Calculated properties

Calculations on TaV3SiTe4 in Ama2 with GGA-PBEsol yield a density of 6.12 g/cm³, an energy above competing phases of 5 meV/atom and a states at Fermi level of 0.25 per eV per atom.
With r²SCAN, we obtain for the (216) surface of La2ZrO5 in Pnma a surface energy of 1.0 J/m2.
With r²SCAN, we obtain for HfSeS in P-3m1 a density of 6.42 g/cm³, an energy above competing phases of 7 meV/atom and a cohesive energy of 5.64 eV/atom.
With HSE06, we obtain for LaLuSe3 in Pnma a calculated band gap of 1.2 eV.
With r²SCAN, we obtain for Nb35ReN18 in Cm a volume of 13 Å³/atom.
Calculations on KSr2Ca2N2ClF2 in R3m with HSE06 yield a calculated band gap of 2.6 eV.
Calculations on ZnS in Pa-3 with r2SCAN+rVV10 yield a shear modulus of 43 GPa and a Young's modulus of 108 GPa. When ZnS (phase not stated) is measured, the Young's modulus is 74.5 GPa (FLIR grade). When ZnS (sphalerite, F-43m) is measured, the shear modulus is 31.5 GPa (298 K).
With r2SCAN+rVV10, we obtain for cadmium diphosphide in Pna2_1 a volume of 23 Å³/atom. In experiments on CdP2 (Pna21), the volume is 23.07 Å³/atom (diffraction).
Calculations on an Y3AlO6(10-11) slab in R-3 with r²SCAN yield a surface energy of 1.4 J/m2.
With a fit to the RPA's screening (on r2SCAN's bands), we obtain for SmZrO2N in Pmn21 an inverse range of the screening of 1.41 Å⁻¹.
With r²SCAN, we obtain for scandium monosilicide in Pnma a bulk modulus of 107 GPa.
With r2SCAN+rVV10, we obtain for germanium disulfide in P4_2/nmc a density of 3.41 g/cm³ and a cohesive energy of 3.78 eV/atom. Experiment gives GeS2 (phase not stated) a density of 2.94 g/cm³ (287 K) and a cohesive energy of 3.63 eV per atom (heats of formation).
Calculations on Mg3ZnO4 in Pmn21 with HSE06 yield a complexity factor of the electrons in HSE06 of 1, an electron mass in HSE06, in the lightest direction of 0.35 mₑ, an electron mass in HSE06, in the heaviest direction of 0.36 mₑ, an assured complexity factor of the electrons in HSE06 of 1, an assured density-of-states mass of the electrons in HSE06 of 0.35 mₑ and a least vertical distance from the electrons' band to the next, near its edge, in HSE06, up to 5 eV of 3.86 eV.
Calculations on m-gallium telluride with r²SCAN yield a magnetic moment of 0.0 μB/atom.
With r²SCAN, we obtain for NaSrWReO8 in I-4 a bulk modulus of 50 GPa.
Calculations on a Ga8BiAs7(110) slab in F-43m with r2SCAN+rVV10 yield a semilocal electron affinity of 4.49 eV and a semilocal ionisation energy of 4.76 eV.
With r²SCAN, we obtain for Lu6Os6Ga16Si in Fm-3m a volume of 17 Å³/atom.
Calculations on Sc6Nb3C8 in P-31m with GGA-PBEsol yield a formation energy of -0.6 eV/atom.
Calculations on AlB2-type ThAl2 with r²SCAN yield a mean energy of a set of vacancies of 2.35 eV.
With r²SCAN, we obtain for a KWO3(110) slab in Pn-3 (remark: may be polar) a surface energy of 0.8 J/m2.
Calculations on a Sc2ZrGe3(301) slab in Cmcm with r²SCAN yield a work function of 4.1 eV.
With r2SCAN+D4, we obtain for an antimony selenobromide(101) slab in P2_1/m a surface energy of 0.2 J/m2.
With derived from HSE06, and from the study of doping limits (r2SCAN+rVV10, against HSE06's band edges), we obtain for Li2MgGeSe4 in Pmn21 a span between the two doping limits of 0.85 eV.
Calculations on CsCuMoS4 in I-4 with r²SCAN yield a shear modulus of 11 GPa and a Young's modulus of 28 GPa.
Calculations on Mg2Al2Si6C7O3 in P-3m1 with r2SCAN+rVV10 yield a density of 3.26 g/cm³, an energy above competing phases of 31 meV/atom and a cohesive energy of 6.21 eV/atom.
Calculations on KPd4Pt4Si8 in P4 with r²SCAN yield a density of 7.69 g/cm³, an energy above competing phases of 63 meV/atom, a cohesive energy of 5.12 eV/atom and a states at Fermi level of 0.20 per eV per atom.
With r²SCAN, we obtain for CoRu3 in P-6m2 a magnetic moment of 0.4 μB/atom.
With r2SCAN+rVV10, we obtain for Cs2Cu4Te3S12 in R3 a formation energy of -0.2 eV/atom.
With r²SCAN, we obtain for a CoNiSi4(0001) slab in R-3m (spin polarization neglected) a surface energy of 1.5 J/m2.
With r²SCAN, we obtain for PdIn2 in Pm-3m a shear modulus of 26 GPa and a Young's modulus of 70 GPa.
Calculations on Sc11Ge10 in I4/mmm with r²SCAN yield a magnetic moment of 0.0 μB/atom.
Calculations on PbBi2S4 in P-6 with HSE06 yield a calculated least direct gap of 1.76 eV.